[DFT (r2SCAN)] ScZr₂N₃ (space group Immm): V/N = 11.8 Å³/atom
[DFT (r2SCAN)] Ag₃₅Se (space group P6̄m2): V/N = 17.5 Å³/atom
[DFT (r2SCAN)] SrLaY₄O₈ (space group Pmn2₁): V/N = 14.6 Å³/atom
[DFT (r2SCAN)] FrMgSb (space group P4/nmm): V/N = 38.0 Å³/atom
[r²SCAN+U] Ba₂ZnNiO₅ (space group Amm2): V/N = 14.6 Å³/atom
[r²SCAN+rVV10] YSn₂O₃Cl (space group P4/nmm): V/N = 17.3 Å³/atom
[DFT (r2SCAN)] CoNi4Be5 (space group R-3m): V/N = 8.6 Å³/atom
[DFT (r2SCAN)] Nb₁₃Co₁₁Ge₁₂ (space group Pm): V/N = 14.3 Å³/atom
[DFT (r2SCAN)] B₂AsP (space group Pna2₁): V/N = 12.6 Å³/atom
[DFT (r2SCAN)] ZrTa₂B₄As₂ (space group Immm): V/N = 13.3 Å³/atom
[DFT (r2SCAN)] BaO (space group Cmcm): V/N = 22.1 Å³/atom
[DFT (r2SCAN)] PrNiIn (space group P-62m): V/N = 21.8 Å³/atom
[DFT (r2SCAN)] Li₂Mg₃₀Zn₈O₃₉ (space group P4/mmm): V/N = 9.5 Å³/atom
[hybrid DFT (HSE06)] CdB2O4 (space group Pccn): V/N = 10.4 Å³/atom
[r²SCAN+rVV10] YGaO₃ (space group Pnma): V/N = 12.2 Å³/atom
[PBE0] LiBeVO₄ (space group I4̄): V/N = 11.1 Å³/atom
[r²SCAN+rVV10] Mg₄ZnO₅ (space group C2/c): V/N = 9.3 Å³/atom
[r²SCAN+rVV10] K₉Hg₅TlTe₅ (space group I4̄): V/N = 34.1 Å³/atom
[DFT (r2SCAN)] FrTi3O6 (space group P21/m): V/N = 15.4 Å³/atom
[DFT (r2SCAN)] PbCdTeO6 (space group P-31c): V/N = 13.4 Å³/atom
[r²SCAN+rVV10] Sc₂ZrN₂ (space group R3̄m): V/N = 14.3 Å³/atom
[r²SCAN+rVV10] BeHPO₄·H₂O (space group P1): V/N = 9.1 Å³/atom
[DFT (r2SCAN)] Ca5Pt2 (space group C2/c): V/N = 29.0 Å³/atom
[r²SCAN+rVV10] 2H-Ag: V/N = 17.0 Å³/atom [observed: volume 17.81 Å³/atom (diffraction)]
[r²SCAN+U+rVV10] CuVO₄ (space group Imma): V/N = 10.6 Å³/atom
[DFT (r2SCAN)] Cd₆Zr₇Tc(BO₃)₁₄ (space group R3̄): V/N = 11.0 Å³/atom
[DFT (r2SCAN)] Ir2TaO6 (space group P42/mnm): V/N = 11.1 Å³/atom
[DFT (r2SCAN)] LaAg₃O₄ (space group Pm3̄n): V/N = 14.3 Å³/atom
[r²SCAN+rVV10] AgMg₃Pd(PO₄)₃ (space group Imma): V/N = 11.0 Å³/atom
[r²SCAN+rVV10] BaW₄N₅ (space group P4/mmm): V/N = 13.4 Å³/atom
[DFT (r2SCAN)] Na2O2 (space group Cmce): V/N = 12.7 Å³/atom [observed: Na2O2 (P-62m): volume 12.48 Å³/atom (diffraction)]
[r²SCAN+U] ZnNiGeO4 (space group P4122): V/N = 10.2 Å³/atom